Task: estimate the PBEsol result for Sb2Al3P5 in I-4m2 (at 3 GPa).
Answer: volume 22.2 Å^3/atom

Task: estimate the HSE06 result for Mg2SSe in No. 141 (under 2 GPa).
Answer: volume 18.5 Å^3/atom

Task: estimate the PBEsol result for Ba2BiTaO6 in C2/m (+1% uniaxial strain along [001]).
Answer: volume 15.6 Å^3/atom

Q: What does MACE-MPA-0 (machine-learned potential) give for Ta2Ga5Co in C222?
A: The volume is 15.1 Å^3/atom.

Task: estimate the PET-OMat-S (machine-learned potential) result for ScNbIn in I4mm.
Answer: volume 21.0 Å^3/atom

Q: What does HSE06 give for FeMn4 in No. 87 (under 8 GPa)?
A: The volume is 14.6 Å^3/atom.

Q: What does r²SCAN give for HfWC in P31m?
A: The volume is 13.9 Å^3/atom.

Task: estimate the LDA result for BiI6KSr in No. 149.
Answer: volume 43.6 Å^3/atom

Q: What does HSE06 give for CdHg2Te5Zn2 in No. 119?
A: The volume is 32.7 Å^3/atom.

Q: What does HSE06 give for BaCd3Zn in No. 107?
A: The volume is 27.5 Å^3/atom.

Q: What does PET-OMat-S (machine-learned potential) give for CdLiPTe4 in No. 82?
A: The volume is 35.4 Å^3/atom.

Task: estimate the HISS result for Al2Ga3P6Tl in No. 156.
Answer: volume 21.1 Å^3/atom

Task: estimate the OFR2 result for Au2GaInTe4 in No. 121.
Answer: volume 31.0 Å^3/atom

Q: What does LDA give for Ga5P4Sb in No. 160?
A: The volume is 21.2 Å^3/atom.

Task: estimate the r²SCAN result for CoNiSi2Zr in No. 119 (+2% axial strain in the [001] direction).
Answer: volume 13.6 Å^3/atom

Task: estimate the r²SCAN result for CoSc4 in No. 87.
Answer: volume 20.9 Å^3/atom

Q: What does PBEsol give for zinc-blende AlP ((111) biaxial strain, ε = -3%)?
A: The volume is 19.6 Å^3/atom.

Q: What does r²SCAN give for Ir2Si in P-62m?
A: The volume is 13.9 Å^3/atom.

Q: What does PBEsol+D3 give for B1 OSr ((110) biaxial strain, ε = +1.2%)?
A: The volume is 16.9 Å^3/atom.
Experiment gives unstrained OSr (Fm-3m) a volume of 14.99 Å³/atom (diffraction).

Q: What does PBEsol give for AgAl4 in R-3m (-1% uniaxial strain along [11-20])?
A: The volume is 16.2 Å^3/atom.

Q: What does rVV10 give for SiGeS2Se2 in C2/m?
A: The volume is 21.3 Å^3/atom.

Task: estimate the N12 result for LaNi3Cu2 in P6/mmm.
Answer: volume 14.4 Å^3/atom

Q: What does MS-B86bl give for ScSeTe in No. 8?
A: The volume is 28.8 Å^3/atom.

Q: What does PET-OMAD-S (machine-learned potential) give for Lu2PdPt in No. 225?
A: The volume is 19.4 Å^3/atom.

Task: estimate the LDA result for Nb5Fe in P4/mmm (+1.6% biaxial strain in the (001) plane).
Answer: volume 16.4 Å^3/atom

Q: What does LDA give for O6Ru2Sr in No. 162?
A: The volume is 12.9 Å^3/atom.

Task: estimate the PET-OMat-S (machine-learned potential) result for GeLa2Rh3 in No. 166 ((0001) biaxial strain, ε = -4.5%).
Answer: volume 18.3 Å^3/atom

Q: What does PET-OMat-S (machine-learned potential) give for Ag3S4TiTl in No. 215?
A: The volume is 26.4 Å^3/atom.

Q: What does HSE06 give for Ag2SSe3SiZn in No. 8?
A: The volume is 23.5 Å^3/atom.

Q: What does rigid-ion Morse (force field) give for cubic CaO3Si perovskite?
A: The volume is 9.7 Å^3/atom.
Experimentally, CaO3Si (P-1) has a volume of 12.18 Å³/atom (diffraction).

Task: estimate the PBEsol result for C4MoNbTi6 in No. 160.
Answer: volume 12.8 Å^3/atom

Q: What does r²SCAN give for Ga2SSe2 in No. 8?
A: The volume is 24.1 Å^3/atom.